PET-OMat-S (machine-learned potential) predicts that Cd2STe (R3m) has a volume of 31.0 Å³/atom.

r²SCAN gives tetragonal Y2Pt4ZnGa3 (#115) (-2.4% uniaxial deformation along [110]) a volume of 18.1 Å³/atom.

WC predicts that CsCl-type TiRu has a volume of 14.2 Å³/atom. In experiments on TiRu (Pm-3m), the volume is 14.47 Å³/atom (diffraction).

GGA-PBEsol gives omega-phase titanium a volume of 16.5 Å³/atom. As measured, Ti (P63/mmc) has a volume of 17.66 Å³/atom (diffraction).